compound; symmetry; system; functional; remark; result; lab value
Hf2GeS4Se2; Cm, No. 8; uniaxially strained by -1.5% along [010], zero transverse strain; HSE06+D3(BJ); -; "calculated minimum direct band gap 1.097 eV; elastic strain energy 2.351 meV atom⁻¹; longitudinal stress in uniaxial tension (+) or compression (−) -2.327 GPa"; -
SnO2 (tin(IV) oxide); P2_1, No. 4; -; HSE06; doubtful: this method may have relaxed the cell to another structure than the given one; calculated minimum direct band gap 4.029 eV; SnO2 (rutile, P42/mnm): band gap = 3.5 eV
MgGeP2 (magnesium germanium diphosphide); I-42d, No. 122; -; HSE06; -; calculated minimum direct band gap 2.125 eV; MgGeP2 (sphalerite, F-43m): band gap = 2.0 eV
Cu2CdGeSe2S2; P1; -; PBEsol; doubtful: the gap is so narrow that the bands may be crossed or inverted; calculated minimum direct band gap 0.129 eV; -
GaAl3N3P; Amm2, No. 38; -1.5% [010] uniaxial strain; HSE06; -; calculated minimum direct band gap 0.451 eV; -
Pb3SnSe4; C2/m; -; HSE06; -; calculated minimum direct band gap 0.462 eV; -
tetragonal silicon(IV) sulfide; I-42d, No. 122; uniaxially strained by +1% along [100], zero transverse strain; LDA; -; calculated minimum direct band gap 3.145 eV; -
Sc2InYN4; P2/m; -; PBE0-1/3; -; calculated minimum direct band gap 3.180 eV; -
Ag2HgZrSTe3; Cm, No. 8; -; LDA; doubtful: the gap is so narrow that the bands may be crossed or inverted; calculated minimum direct band gap 0.418 eV; -
PtN2; Pa-3; -1.5% uniaxial strain along [001]; sX-LDA; -; calculated minimum direct band gap 2.014 eV; -
CuPt-type In0.5Al0.5P; -; -1% [0001] uniaxial strain; HSE06; -; calculated minimum direct band gap 2.500 eV; In0.5Al0.5P (zincblende random alloy, F-43m): smallest direct gap = 2.6 eV (film, low-temperature optical absorption)
InAl5As3Sb3; P3m1, No. 156; -; sX-LDA; -; calculated minimum direct band gap 0.658 eV; -
copper scandium sulfide CuScS2; I-42d, No. 122; using the CuInS2 cell parameters; TASK; -; calculated minimum direct band gap 1.792 eV; unstrained CuScS2 (P3m1): smallest direct gap = 2.3 eV (optical absorption)
ordered CuAlSe1.5Te0.5; C2, No. 5; -; OFR2; -; calculated minimum direct band gap 1.086 eV; -
ordered Ba0.25Sr0.5Ca0.25Te; P2/m, No. 10; +0.5% (100) biaxial strain; HSE06; -; calculated minimum direct band gap 2.380 eV; -
pseudowollastonite-type strontium metasilicate; -; (100)-plane biaxial strain: +1.6%, cell clamped out of plane; r2SCAN50; -; calculated minimum direct band gap 9.552 eV; -